Computed values

| compound | symmetry | case | method | remark | result | measured |
|---|---|---|---|---|---|---|
| Co2 Ni5 Pd1 Pt1 | P-1 | P-1-ordered, unlike-pair fraction 100% | r2SCAN | - | net magnetization 0.94 Bohr magnetons per atom | - |
| CaPdO3 | P63mc | - | r2SCAN | - | hole effective mass (harmonic mean over directions) 2.061 m0 | - |
| Al8 Cu4 Lu1 | I4/mmm | - | rVV10 | - | theoretical VBM–CBM gap 0.00 eV | - |
| C4 Cr2 Nb1 Ta1 | Cmmm | - | HISS | - | theoretical VBM–CBM gap 0.00 eV | - |
| MnFe4Pd2Ni | P4/mmm | +2.4% uniaxial strain along [100] | PBEsol | doubtful: two programs disagree under PBEsol | imaginary part of the refractive index at 589 nm 4.124; imaginary part of the refractive index at 193 nm 1.896 | - |
| Ca6 Mo1 O12 W1 | R-3 | +3% [11-20] uniaxial strain | LAK | - | theoretical VBM–CBM gap 3.14 eV | - |
| α-cristobalite SiO2 | P41212 | - | r2SCAN | - | theoretical VBM–CBM gap 6.33 eV | SiO2 (amorphous): band gap 8.8 eV (photoconductivity threshold taken as the gap) |
| RuAu6Al | P4/mmm | - | MACE-MPA-0 (machine-learned potential) | doubtful: it relaxed to a cell whose proportions differ from the given one's by over 8% | elastic stiffness constant C44 29.46 GPa; highest zone-center phonon frequency of the computed cell 168.3 1/cm; ν (Hill average) 0.422; longitudinal acoustic velocity (polycrystalline average) 3.215 km s⁻¹; transverse acoustic velocity vT in polycrystalline form 1.179 km s⁻¹; θD from elastic constants 154.8 K | - |
| chalcopyrite magnesium silicon arsenide | - | strained +1.5% in shear between [100] and [001] | CAM-B3LYP | - | theoretical VBM–CBM gap 4.46 eV | unstrained MgSiAs2 (I-42d): optical gap 1.83 eV (at an unstated temperature) |
| C6 Hf1 Nb3 Si2 | P3m1 | constrained to the HfTi3Si2C6 lattice | rMS-RPBEl | - | density of states N(E) averaged over approximately EF ± 0.4 eV 0.356 states/eV per atom | - |
| α-PbO2-type tin dioxide | Pbcn | +1.2% [001] uniaxial strain | PBEsol | - | energy at which optical absorption first reaches 10 per micrometre 3.357 eV; reflectance (589 nm) 15.54 %; optical constant n at 589 nm 2.284; imaginary part of the refractive index at 589 nm 0.178; optical constant n at 193 nm 2.260; imaginary part of the refractive index at 193 nm 0.758 | unstrained SnO2 (tetragonal, P42/mnm): refractive index 1.997 (293 K) |
| Br6 Ca2 Mn1 | R-3 | - | DD-RSH-CAM | - | theoretical VBM–CBM gap 6.63 eV | - |
| Co1 Mo1 Pt2 | Pmm2 | ↑↑↓↓ | PBEsol | - | mean distance to the closest neighbouring atom 2.664 Å | - |
| MnP-type PdGe | Pnma | - | r2SCAN | - | θD from elastic constants 314.0 K | Debye temperature 299 K (orthorhombic MnP-type, ceramic, calorimetric, low-temperature specific heat fit below 6 K) |
| Al3 As6 P1 Sb4 | R3m | - | SevenNet-0 (machine-learned potential) | doubtful: it relaxed to a cell whose proportions differ from the given one's by over 8% | atomic volume 28.6 A^3/atom | - |
| PbTaNbV2O11 | R3m | -2% biaxial strain in the (0001) plane | PET-MAD-S 1.6 (machine-learned potential) | - | elastic strain energy 7.487 meV atom⁻¹; mean biaxial stress (tension positive) -3.927 GPa | - |